DFT results

[r²SCAN+rVV10] ordered Mg0.75Hg0.25Po (I-42m): volume = 36.8 Å³ per atom
[r²SCAN+rVV10] NaMoSbO4F2 (P-421m): volume = 13.8 Å³ per atom
[PBEsol] LiNiRhSb (P4/nmm): volume = 13.6 Å³ per atom
[r²SCAN] ordered AuIn0.5Al0.5Te2 (I222): volume = 32.4 Å³ per atom
[r²SCAN+rVV10] ordered CuGaTe1.5Se0.5 (C2): volume = 25.5 Å³ per atom
[r²SCAN] Ba15SrBi8Al8O48 (F-43m): volume = 13.4 Å³ per atom
[r²SCAN] Li2GeSe3 (Amm2): volume = 22.1 Å³ per atom
[PBEsol] LuHfInN (P63mc): volume = 17.5 Å³ per atom
[r²SCAN] Na3B7O12 (F-43c): volume = 11.5 Å³ per atom [experiment: Na3B7O12 (P-1): volume = 10.55 Å³/atom (diffraction)]
[r²SCAN+rVV10] Cs2HfGe2O6 (R-3m): volume = 16.2 Å³ per atom
[r²SCAN] NaCa2Ga2N2F (Cmcm): volume = 15.3 Å³ per atom
[r²SCAN+rVV10] CdZn2Se3 (Cmc21): volume = 24.2 Å³ per atom
[r²SCAN] Sr3MnV2O8 (Pmc21): volume = 12.5 Å³ per atom
[r²SCAN+rVV10] MoSeS (P-3m1): volume = 19.3 Å³ per atom
[HSEsol] RbBa2SiO4F (I4/mcm): volume = 16.4 Å³ per atom
[r²SCAN+rVV10] MgIn2S4 (Imma): volume = 22.0 Å³ per atom [experiment: MgIn2S4 (Fd-3m): volume = 21.80 Å³/atom (diffraction)]
[HSE06] Al6WO12 (R-3): volume = 8.8 Å³ per atom
[r²SCAN+U] Mo2O4(P2O7) (Pc): volume = 13.7 Å³ per atom [experiment: Mo2O4(P2O7) (Pnma): volume = 13.79 Å³/atom (diffraction)]
[HSE06] Al2TiO5 (Pnnm): volume = 11.7 Å³ per atom
[r²SCAN] Ir4BeSi2 (Pnma): volume = 12.7 Å³ per atom
[r²SCAN] LiBiS2 (Pnma): volume = 23.7 Å³ per atom
[HSE06] Li2TiO3 (C2/c): volume = 8.6 Å³ per atom
[r²SCAN] Fe3CoSi4 (P31): volume = 10.8 Å³ per atom
[r²SCAN] Al3ReO8 (Cmmm): volume = 9.5 Å³ per atom